Simulation summary

Compound  Space group  Case  Method  Remark  Result  measured
GaAlO3  R-3  Si substituting for Ga, 1 in 8  MACE-MPA-0 (machine-learned potential)  -  ΔE_sub -1.13 eV  -
BrCl5Cr2  -  2D form  GGA-PBE  -  highest spin moment of any atom 3.110 μB  -
CoNiB2  P21/m  (100) surface, 3.7 Å film  PET-OMat-S (machine-learned potential)  -  surface energy γ 2.35 J/m^2  -
α-Cl2Mg  -  2D form, 3 layers  HSE06@PBE  -  calculated VBM–CBM gap 7.18 eV  bulk Cl2Mg (R-3m): band gap 7.5 eV (estimated from Cl K X-ray emission and absorption spectra)
Heusler Co2FeGe  -  -  GGA-PBEsol  -  atomic volume 11.3 A^3/atom  -
L11 CuPt(11-20) surface  -  9.5 Å film  MEAM (force field)  -  surface energy γ 1.95 J/m^2  -
CdTe  -  (110) slab, about 14 Å thick  RPBE  -  calculated minimum direct energy gap 1.404 eV  -
In3PSb2  Imm2  -  revPBE+D3(BJ)  doubtful: it includes the strain energy of another functional's geometry  ΔEf -0.02 eV per atom  -